Calculated properties

At the HSE06 hybrid DFT level, MgCdO2 (space group R-3m) (+2% biaxial strain in the (0001) plane) shows an average volume per atom of 11.5 Å³ per atom.
At the DFT (PBEsol) level, rhombohedral CaCN2 (space group R-3m) (remark: doubtful: it relaxed to a cell whose proportions differ from the given one's by over 8%) shows an average volume per atom of 14.3 Å³ per atom. In the lab, it shows a volume of 14.54 Å³/atom (diffraction).